DFT results

Within PET-OMAD-S+D3(BJ) (machine-learned potential), rhombohedral CdZn4SeTe4 [R3m, rhombohedral] is found to have a C44 of 18.01 GPa, a ν (Hill average) of 0.325, a longitudinal acoustic velocity (polycrystalline average) of 3.701 km/s, a v_t (polycrystal) of 1.883 km/s and a Debye temperature from elastic constants of 209.5 K.
monoclinic BiGaO3 [Cm, monoclinic] (3 GPa) was studied in LDA, where its average high-frequency dielectric constant equals 5.638 and its long-wavelength index of refraction (isotropic average) equals 2.374.
tetragonal FeIr4 [I4/m, tetragonal] was studied in PET-OMat-S (machine-learned potential) (remark: not the ground state), where its B_0 equals 231 GPa.
CaO2 [Cmcm] was studied in PBEsol, where its frequency of the lowest Γ-point optical mode (negative values denote imaginary frequencies) equals 27.69 1/cm.
tetragonal Hf2WPd [P4/mmm, tetragonal] was studied in PBEsol+DMFT, where its largest persistent d-electron local moment in the paramagnet equals 0.016 μ_B, its max. instantaneous d moment equals 0.792 μ_B and its quasiparticle mass enhancement equals 1.004.
Within PBEsol, cubic NaScOsH6 [F-43m, cubic] (constrained to the NaLaOsH6 lattice) is found to have a frequency of the lowest Γ-point optical mode (negative values denote imaginary frequencies) of -97.31 1/cm, an average high-frequency dielectric constant of 6.373, a long-wavelength index of refraction (isotropic average) of 2.524 and an extraordinary minus ordinary refractive index of 0.000.
As measured, PbO (P4/nmm) has a volume of 19.83 Å³/atom (295 K, diffraction). Within LDA, orthorhombic lead monoxide [Pnma, orthorhombic] is found to have a volume per atom of 17.8 Å3/atom.
Within PBEsol on HSE06 bands+SOC, trigonal Sc2InGaN4 [P3m1, trigonal] is found to have a 300 K ab-plane hole mobility μ_h of 30.59 cm²/(V s), a hole drift mobility μ_p (∥ c, T = 300 K) of 0.049 cm²/(V s), a hole mobility parallel to the applied stress at 300 K of 0.049 cm²/(V s) and a 300 K mobility of holes averaged over directions perpendicular to the stress of 30.59 cm²/(V s).
Within r²SCAN, tetragonal MgNb2Rh3 [P4/mmm, tetragonal] is found to have a volume per atom of 15.4 Å3/atom.
sodalite-type tetracalcium trialuminate was studied in MACE-MPA-0 (machine-learned potential), where its frequency of the lowest Γ-point optical mode (negative values denote imaginary frequencies) equals 71.42 1/cm.
rhombohedral Zn2CdTeO6 [R3, rhombohedral] was studied in SevenNet-l3i5+D3(BJ) (machine-learned potential), where its volume per atom equals 11.9 Å3/atom.
monoclinic NaGaSTe [Cc, monoclinic] was studied in WC, where its volume per atom equals 27.5 Å3/atom.
γ-GeSi2N4 (2.5 GPa) was studied in mBEEF, where its theoretical E_gap equals 3.81 eV.
Within r2SCAN+D4, tetragonal LaLuCu2O2Se2 [P4mm, tetragonal] (uniaxially strained by -2.4% along [100]) is found to have a frequency of the lowest Γ-point optical mode (negative values denote imaginary frequencies) of 52.27 1/cm, an average high-frequency dielectric constant of 7.327 and a long-wavelength index of refraction (isotropic average) of 2.707.
monoclinic SrCa2PbSe4 [P2/m, monoclinic] was studied in r²SCAN, where its mean Se–neighbor distance (6 nearest neighbors) equals 3.046 Å.
cubic HfIn6 [Fm-3m, cubic] was studied in WC, where its enthalpy of formation equals -0.06 eV/atom.
Within r2SCAN+rVV10, trigonal HfW2S2Se4 [P3m1, trigonal] is found to have a frequency of the lowest Γ-point optical mode (negative values denote imaginary frequencies) of 20.63 1/cm.
cubic TiRuAl2 [Fm-3m, cubic] (constrained to the TiAgAl2 lattice) was studied in r²SCAN, where its D(E) averaged from about 0.2 eV below to about 0.2 eV above E_F equals 1.081 states/eV per atom, its Fermi velocity averaged over the Fermi surface equals 2.491 10⁵ m/s, its spin polarization near the Fermi level equals 74.89 % and its largest local magnetic moment (spin contribution) equals 0.657 μ_B.
In experiments on unstrained Bi2O2Te (tetragonal layered, I4/mmm), a = 3.98, c = 12.7 Å. Within r²SCAN, tetragonal bismuth oxytelluride [I4/mmm, tetragonal] ((001) plane strained biaxially by -0.8%) is found to have an a-axis lattice constant of 3.957 Å, a lattice parameter c of 12.88 Å, a theoretical density of 9.512 g cm⁻³, an average nearest-neighbour interatomic distance of 2.553 Å, a shortest O nearest-neighbour distance of 2.334 Å and a longest center-to-vertex distance in the O coordination polyhedron of 2.334 Å.
Within PBEsol, rhombohedral BeZnSeTe [R3m, rhombohedral] (uniaxially strained by +1.5% along [1-100]) is found to have a total energy per atom referenced to zero strain of 1.248 meV per atom and a σ_uniaxial (tensile > 0) of 1.357 GPa.
Within PET-MAD-S 1.6 (machine-learned potential), rhombohedral CaGeTe2 [R-3m, rhombohedral] is found to have a frequency of the lowest Γ-point optical mode (negative values denote imaginary frequencies) of 64.67 1/cm.
Within PBEsol, tetragonal CoAg2Cu [P4/mmm, tetragonal] is found to have a frequency of the lowest Γ-point optical mode (negative values denote imaginary frequencies) of 92.36 1/cm.
Within TPSS, rhombohedral Rb2AuBr [R-3m, rhombohedral] is found to have a hole effective mass (harmonic mean over directions) of 3.406 m_e.
triclinic Al2S2IBr [P1, triclinic] was studied in rVV10, where its highest phonon frequency at q = 0 for the cell used in the calculation equals 463.3 1/cm.
Within HSE03, tetragonal Y4Ti4Sn3Ge [I4mm, tetragonal] is found to have a theoretical E_gap of 0.00 eV.
Within PBEsol, rhombohedral KNaSe6At2 [R3, rhombohedral] (remark: without LO-TO splitting) is found to have a highest Γ-point phonon frequency of 252 1/cm.
Within PBEsol, monoclinic Zr2NbCN [C2, monoclinic] is found to have an enthalpy of formation of -1.08 eV/atom.
Within HSE06, Rh2Cu3 [I4/mmm] (remark: doubtful) is found to have a magnetic moment of 0.46 μB per atom.
LaMo2B2N [I4/mmm] was studied in PBEsol, where its D(E) averaged from about 0.2 eV below to about 0.2 eV above E_F equals 0.341 states/eV per atom, its ħω_p (directional average) equals 5.358 eV, its intraband plasma energy for polarisation parallel to the basal plane equals 5.584 eV, its c-axis Drude plasma frequency equals 4.874 eV, its ρ_0λ averaged over transport directions equals 11.72 10⁻¹⁶ Ω m² and its product of resistivity and electron mean free path in the ab plane equals 11.53 10⁻¹⁶ Ω m².
AgIn2AsS2 [I-4m2] (at 1 GPa) was studied in MACE-MPA-0 (machine-learned potential) (remark: without LO-TO splitting), where its highest Γ-point phonon frequency equals 278 1/cm.
In2GaSb2As [P3m1] was studied in PET-OMAD-S (machine-learned potential) (remark: without LO-TO splitting), where its highest Γ-point phonon frequency equals 233 1/cm.
Within vdW-DF3-opt1, tetragonal HgZnC4N4S4 [I-4, tetragonal] (remark: doubtful: it relaxed to a cell whose proportions differ from the given one's by over 8%) is found to have a theoretical E_gap of 2.35 eV.